Computed values

hexagonal FeNbSe4 (#187), Nb_Fe^0 center, 24-atom host supercell by rev-vdW-DF2 → DOS within ~0.4 eV of E_F 0.608 states/eV per atom, spin polarization near E_F -1.74 %, net spin magnetic moment per cell 2.99 μB, maximum spin magnetic moment on a single atom 1.244 μB
hexagonal Hf2TaNbN4 (#187), Sn_Hf center, 1-in-8 replacement by DFT-PBEsol → DOS within ~0.4 eV of E_F 0.334 states/eV per atom
monoclinic HfWO5 (#6) by DFT-PBEsol (remark: doubtful: the average over energy may be far from the value at the Fermi level itself, and can even change the other way) → DOS within ~0.4 eV of E_F 0.036 states/eV per atom
NbW2S6, Cl substituting for S (next to 1 Nb and 2 W) in a sheet, 1 in 30 by r²SCAN+D3(BJ) → DOS within ~0.4 eV of E_F 0.271 states/eV per atom
monoclinic Hf2TaNbC4 (#12), Y_Hf center (site 3 of 3), x_Y = 25% by DFT-r2SCAN → DOS within ~0.4 eV of E_F 0.259 states/eV per atom
SrPb3 (Pm-3m) by DFT-PBE → DOS within ~0.4 eV of E_F 0.448 states/eV per atom
rhombohedral NiAl (#166) by PW91 → DOS within ~0.4 eV of E_F 0.425 states/eV per atom
MoSi2C3 (P3m1), neutral Cu interstitial, 24-atom cell by optB86b-vdW → DOS within ~0.4 eV of E_F 0.315 states/eV per atom
monoclinic PdNiSi (#8), Cu_Si center (next to 4 Ni and 5 Pd), 1-in-9 replacement by DFT-r2SCAN → DOS within ~0.4 eV of E_F 0.449 states/eV per atom
rhombohedral Hf2Zr2TiN5 (#160), Pb_Hf center (site 2 of 2), 1-in-8 replacement by DFT-PBEsol → DOS within ~0.4 eV of E_F 0.314 states/eV per atom
rutile-type RuO2, V_O^0 center, 24-atom host supercell by optB88-vdW → DOS within ~0.4 eV of E_F 0.679 states/eV per atom
triclinic Sr5Sb3O12 (#2) by TPSS → DOS within ~0.4 eV of E_F 0.094 states/eV per atom
CsCl-type PdMn, Zn_Mn center, 1-in-16 replacement by DFT-PBE → DOS within ~0.4 eV of E_F 0.569 states/eV per atom, spin polarization near E_F -3.78 %, net spin magnetic moment per cell 4.402 μB, maximum spin magnetic moment on a single atom 3.899 μB
Nb3S3TeSe2, 2D sheet by DFT-r2SCAN (remark: doubtful: the average over energy may be far from the value at the Fermi level itself, and can even change the other way) → DOS within ~0.4 eV of E_F 0.697 states/eV per atom
cubic Li (#229) by DFT-PBE → DOS within ~0.4 eV of E_F 0.486 states/eV per atom, direction-averaged ω_p 6.710 eV, directionally averaged resistivity–mean free path product 9.481 10⁻¹⁶ Ω m² [expt.: plasma energy 6.4 eV (by fitting optical data)]
rhombohedral AlCu (#166), Al_Cu^0 center, 32-atom host supercell by PBE+D3(BJ) → DOS within ~0.4 eV of E_F 0.307 states/eV per atom
monoclinic Zr6CN5 (#10) by DFT (LDA) → DOS within ~0.4 eV of E_F 0.306 states/eV per atom
Li4Sr (P63/mmc), neutral Sr vacancy, 30-atom cell by DFT-PBE → DOS within ~0.4 eV of E_F 0.625 states/eV per atom
monoclinic Hf2TiC3 (#10), Sc_Hf center (site 2 of 3), x_Sc = 25% by DFT-PBE → DOS within ~0.4 eV of E_F 0.222 states/eV per atom
tetragonal TaTeF2 (#123), As_Te center, 1-in-8 replacement by DFT-PBEsol → DOS within ~0.4 eV of E_F 0.504 states/eV per atom
orthorhombic PtSi (Pnma), Ga substituting for Si, 6.25% Ga by optB88-vdW → DOS within ~0.4 eV of E_F 0.225 states/eV per atom
PdTa2Se5 (Cmcm) by PBE+D3(BJ) → DOS within ~0.4 eV of E_F 0.252 states/eV per atom
NiSi2 (Fm-3m), Ge substituting for Si, 1 in 16 by SCAN → DOS within ~0.4 eV of E_F 0.275 states/eV per atom
LaCoCuSi2 (I-4m2), Zn substituting for Co, 1 in 5 by DFT (LDA) → DOS within ~0.4 eV of E_F 0.625 states/eV per atom, net spin magnetic moment per cell 0.000 μB, maximum spin magnetic moment on a single atom 0.000 μB
pyrite PdSe2 by vdW-DF-C09 → DOS within ~0.4 eV of E_F 0.553 states/eV per atom
cubic YTh3N4 (#221) by DFT-r2SCAN → DOS within ~0.4 eV of E_F 0.372 states/eV per atom, maximum zone-centre phonon frequency ω_max of the modelled cell 364.4 cm-1
TiNbCN (R3m), neutral Nb vacancy, 28-atom cell by DFT-r2SCAN → DOS within ~0.4 eV of E_F 0.274 states/eV per atom
HfMoS3Te (P3m1) by DFT (LDA) (remark: doubtful) → DOS within ~0.4 eV of E_F 0.248 states/eV per atom
orthorhombic PtPdAlZn (#69) by DFT (LDA) → DOS within ~0.4 eV of E_F 0.305 states/eV per atom
rhombohedral ZrTiN2 (#166) by DFT (LDA) → DOS within ~0.4 eV of E_F 0.390 states/eV per atom
K2OsBr6 (Fm-3m) by DFT-PBE → DOS within ~0.4 eV of E_F 0.420 states/eV per atom, spin polarization near E_F -74.87 %, maximum spin magnetic moment on a single atom 1.411 μB
tetragonal ScVSi2S2 (#99), Cr_V center, 1-in-4 replacement by LAK → DOS within ~0.4 eV of E_F 0.286 states/eV per atom, spin polarization near E_F 26.85 %, net spin magnetic moment per cell 4.582 μB, maximum spin magnetic moment on a single atom 2.840 μB